First-principles data

Q: What does SevenNet-0 (machine-learned potential) give for Ga4Al2PSb5 in R3 (-3% biaxial strain in the (10-10) plane)?
A: The V/N is 28 Å³ per atom.

Task: estimate the DFT-PBEsol result for LiZn2ScO4 in I-42m.
Answer: V/N 12 Å³ per atom

Q: What does DFT-PBEsol give for Cd2Hg2SeTe3 in P1?
A: The V/N is 33 Å³ per atom.

Task: estimate the r2SCAN+D3(BJ) result for C14H14Cl2N2OZn in P-1.
Answer: V/N 11 Å³ per atom
In experiments on it, the volume is 11.29 Å³/atom (293 K, diffraction).